DFT results

DFT-r2SCAN run on Cd2Ta2O7 (Fd-3m) finished: D_calc = 8.27 g cm⁻³, signed distance to the hull of all other phases (positive above) = -24 meV per atom, cohesive energy of the solid = 5.95 eV per atom
DFT-r2SCAN run on zincblende MgSe finished: D_calc = 3.26 g cm⁻³, signed distance to the hull of all other phases (positive above) = 5 meV per atom, cohesive energy of the solid = 3.59 eV per atom; vs lab value: MgSe (phase not stated): cohesive energy 662 kJ/mol (heats of formation); MgSe (rock salt, Fm-3m): density 4.21 g/cm³
DFT-HSE06 run on Al2Te4O11 (P2_1/c) (remark: without LO-TO splitting) finished: top zone-centre optical mode = 866 1/cm
QSGW with the vertex run on wolframite-type ScNbO4 (P2/c) finished: quasiparticle band gap from QSGW including vertex corrections = 6.20 eV, vertex-corrected QSGW direct band gap = 6.25 eV; vs lab value: optical gap 4.8 eV (from a fit with excitons, not a Tauc plot, at room temperature, by diffuse reflectance, on a powder), band gap 4.8 eV (monoclinic wolframite-type, powder, UV-vis diffuse reflectance)
r²SCAN, from the elastic constants run on BaNdAl3O7 (Cmm2) finished: longitudinal sound velocity vl (polycrystalline average) = 6.39 km/s, S-wave velocity VS of the polycrystalline aggregate = 3.46 km/s, Debye temperature (TD) derived from the elastic tensor = 474 K
r²SCAN+rVV10, from the optical spectrum run on Lu3PtAl3Ge2 (P-62m) finished: free-carrier plasma energy = 3.38 eV
r²SCAN with independent particles and HSE06's gap, at long wavelengths run on TiGeO4 (Cmmm) finished: static birefringence Δn (IPA) = 0.158, static refractive index in the independent-particle approximation = 2.20
DFT-HSE06 run on tetragonal BaO2 finished: wavenumber of the strongest Raman band above 50 cm⁻¹ at the HSE06 level = 960 1/cm, Raman scattering efficiency of the strongest peak above 50 cm⁻¹ (HSE06) = 128.4 10⁻⁹ per cm and steradian, HSE06 differential Raman cross section per unit volume summed over all non-LO lines above 50 cm⁻¹ = 131.7 10⁻⁹ per cm and steradian, integrated intensity of the strongest Raman mode normalized to the total spectral area, calculated with HSE06 = 98 %, ω_max(Γ) in HSE06 without LO-TO splitting = 960 1/cm; vs lab value: highest zone-centre phonon 843 cm⁻¹ (powder, Raman)
r²SCAN+rVV10 run on Mg2GaSbN4 (Pmn2_1) finished: calculated minimum direct energy gap = 1.85 eV
strained cells' stresses (r²SCAN+rVV10) run on CsYZnTe3 (Cmcm) finished: longitudinal elastic modulus (AMSET input) = 42 GPa
DFT-r2SCAN run on YTiB4 (Cmmm) finished: bulk modulus B = 195 GPa
HSE06, on the structure from r²SCAN run on spinel ZnGa2O4 (Fd-3m) finished: electronic contribution to the relative permittivity at the HSE06 level = 3.65; vs lab value: electronic permittivity 3.78 (single crystal, infrared ellipsometry)
HSE06, on the structure from r²SCAN run on LiGdO2 (Pnma) finished: electronic contribution to the relative permittivity at the HSE06 level = 3.52
DFT-HSE06 run on Sc2WO6 (P4_2/mnm) finished: calculated band gap = 3.99 eV
Boltzmann equation in r²SCAN+U run on α-Mn3O4 (remark: without scattering by spins) finished: ratio of the largest to the smallest principal lattice thermal conductivity at 300 K in r2SCAN with a Hubbard U correction = 1.86, lattice thermal conductivity κl along the lowest-conductivity direction, calculated with r²SCAN+U at 300 K = 8.44 W m⁻¹ K⁻¹, directionally averaged κL at 300 K (BTE, r2SCAN+U) = 13.27 W m⁻¹ K⁻¹; vs lab value: thermal conductivity 7.23 W/(m K) (ceramic, 310.9 K, bulk density 4.21 g/cm3, not fully dense)
derived from AMSET without the carriers' screening of phonons (r²SCAN's bands fitted to HSE06's, with spin-orbit coupling), and from the phonons' Boltzmann equation (r²SCAN) run on pyrite-type CdS2 finished: figure of merit zT at 600 K and optimal hole doping, with κl scaled from its 300 K value = 0.478
DFT-HSE06 run on HgCd2S3 (Imm2), temperature: 300 finished: HSE06 BTE lattice thermal conductivity κL in the best-conducting direction at 300 K = 3.52 W m⁻¹ K⁻¹, average isotopically pure lattice thermal conductivity at 300 K (BTE, HSE06) = 3.02 W m⁻¹ K⁻¹, HSE06-BTE ratio of four-phonon to total scattering for heat-conducting modes at T = 300 K = 28.9 %, phonon mean free path at 50% cumulative lattice thermal conductivity at 300 K (BTE, HSE06) = 43.1 nm, aa component of the lattice thermal conductivity tensor at 300 K (phonon Boltzmann equation, DFT-HSE06) = 3.52 W m⁻¹ K⁻¹, κph,b (300 K, HSE06 BTE) = 2.63 W m⁻¹ K⁻¹
r²SCAN+U run on (001) MgAlCrO4 spinel surface (Imma) finished: surface formation energy = 1.76 J m⁻²
DFT-r2SCAN run on Na2BaGeO4 (I-42m) finished: E_form = -2.23 eV per atom
Boltzmann equation in r²SCAN run on Sc2SiTe (R-3m) (remark: without scattering by electrons; metallic, and in good metals electrons carry most of the heat; the lattice part leaves out scattering by electrons, so may be too high) finished: κe at 300 K (Wiedemann–Franz, r2SCAN) = 34.00 W m⁻¹ K⁻¹, κL,max/κL,min at 300 K (r2SCAN, BTE) = 1.03, lowest directional κL at 300 K (r2SCAN) = 8.70 W m⁻¹ K⁻¹, directionally averaged lattice thermal conductivity κL at 300 K from the r2SCAN phonon BTE = 8.94 W m⁻¹ K⁻¹
derived from Berry phases for the Born charges (r²SCAN) run on AgV2O6 (P-1) finished: maximum principal value of the vanadium Born effective charge tensor = 6.97 e
phonons alone in r²SCAN, at 300 K run on cubic VC finished: r2SCAN electron mean free path at 300 K = 1.9 nm
isotropic Eliashberg theory in r²SCAN run on NiCu7 (Fm-3m) finished: Tc from the isotropic Eliashberg equations using r2SCAN with any SOC correction applied = 0.0 K
DFT-r2SCAN run on Sr4Cu3Mn2O4Se4 (Ibam) finished: net magnetic moment μ = 0.00 μB/atom